Simulation summary

| Crystal | Symmetry | Case | experiment | Functional | Remark | Highest Γ-point phonon frequency [1/cm] |
|---|---|---|---|---|---|---|
| AgCl$_2$Cu | P$\bar{4}$m2 | - | - | PBEsol | without LO-TO splitting | 240 |
| Ge$_3$Si$_5$ | P$\bar{4}$3m | ε_[110] = -2.25%, uniaxial | - | GFN1-xTB (tight binding) | without LO-TO splitting | 426 |
| hafnium silicon telluride | P4/nmm | - | - | optB88-vdW | without LO-TO splitting | 319 |
| Ba$_2$O$_6$SnZr | P4/mmm | - | - | PBEsol | without LO-TO splitting | 713 |
| Hg$_2$SeTe | P$\bar{4}$m2 | at the lattice parameters of Cd$_2$SeTe | - | MACE-MPA-0+D3(BJ) (machine-learned potential) | without LO-TO splitting | 145 |
| lead(II) oxide | - | free-standing 2D crystal, both in-plane lattice constants changed by +1.5% | - | PBEsol | without LO-TO splitting | 465 |
| barium triselenide | P$\bar{4}$2$_1$m | (001) biaxial strain, ε = +0.75% | - | PET-OMAD-S (machine-learned potential) | without LO-TO splitting | 242 |
| ThGeTe | I4/mmm | - | - | PET-MAD-S 1.6 (machine-learned potential) | without LO-TO splitting | 187 |
| Al$_2$AsP | P3m1 | ε_[11$\bar{2}$0] = +1.5%, uniaxial | - | LDA | without LO-TO splitting | 462 |
| Hf$_2$MgO$_6$Zn | R3 | - | - | PBEsol | without LO-TO splitting | 663 |
| HfNbSi2 | Immm | - | - | PBEsol | without LO-TO splitting | 364 |
| rutile-type iron(II) fluoride | - | ε_[001] = +1%, uniaxial | unstrained FeF2 (P42/mnm): highest zone-centre phonon = 496 cm⁻¹ (polarized Raman scattering at room temperature) | SevenNet-0 (machine-learned potential) | without LO-TO splitting | 370 |
| Hf2VO6 | P-3m1 | - | - | PBEsol | without LO-TO splitting | 614 |
| In3SbSeTe5 | Cm | - | - | PET-OMat-S (machine-learned potential) | without LO-TO splitting | 179 |
| tungsten phosphide | P$\bar{6}$m2 | ε$_{biax}$ = +3% in the (0001) plane, all other strains zero | - | PBE | without LO-TO splitting | 368 |
| HgPt$_3$ | Pm$\bar{3}$m | (111) biaxial strain, ε = -0.8% | - | LDA | without LO-TO splitting | 191 |
| In2SeS | P-6m2 | +3% biaxial strain in the (0001) plane, other dimensions held | - | PBE+D3(BJ) | without LO-TO splitting | 254 |
| wurtzite beryllium sulfide | - | external pressure of 5 GPa | - | PBE | without LO-TO splitting | 630 |
| GeO$_8$Zr$_3$ | Pmm2 | - | - | SevenNet-0 (machine-learned potential) | without LO-TO splitting | 796 |
| BInN$_2$ | P$\bar{4}$m2 | - | - | PBE+D3(BJ) | without LO-TO splitting | 882 |
| B1 silicon carbide | - | (001) biaxial strain, ε = +3% | unstrained SiC (3-layer polytype, F-43m): highest zone-centre phonon = 795 cm⁻¹ (Raman) | non-SCC DFTB (tight binding) | without LO-TO splitting | 905 |
| Li2TiO3 | Immm | +2.25% shear strain between [001] and [100] | - | PBEsol | without LO-TO splitting | 619 |
| niobium diselenide | - | free-standing 2D crystal, both in-plane lattice constants changed by +1% | - | LDA | without LO-TO splitting | 291 |
| Hf$_3$Se$_8$Ti | C2/m | - | - | PET-MAD-S 1.6 (machine-learned potential) | without LO-TO splitting | 254 |
| GePd$_2$Si$_3$ | F222 | - | - | PET-OMat-S (machine-learned potential) | doubtful: it relaxed to a cell whose proportions differ from the given one's by over 8%; without LO-TO splitting | 415 |
| YSiGeNbSe8 | I-4m2 | - | - | MACE-MPA-0 (machine-learned potential) | without LO-TO splitting | 390 |
| ScLuIn2O6 | P-3m1 | - | - | MACE-MPA-0 (machine-learned potential) | without LO-TO splitting | 591 |
| cuprite cuprous oxide | - | (001) biaxial strain, ε = +1.6% | unstrained Cu2O (cuprite, Pn-3m): highest zone-centre phonon = 605 cm⁻¹ (single crystal, infrared reflectance with Kramers-Kronig transformation) | rigid-ion Morse (force field) | without LO-TO splitting | 721 |
| CdHgSeTe | P3m1 | - | - | MACE-MPA-0 (machine-learned potential) | without LO-TO splitting | 139 |
| Al$_2$AsSb | P3m1 | at the lattice parameters of Ga$_2$AsSb | - | MACE-MPA-0 (machine-learned potential) | without LO-TO splitting | 319 |
| Al$_3$AsP$_2$ | P3m1 | - | - | PBE | without LO-TO splitting | 429 |
| rock-salt tin selenide | - | (001) biaxial strain, ε = +1.6% | - | PBEsol | without LO-TO splitting | 34 |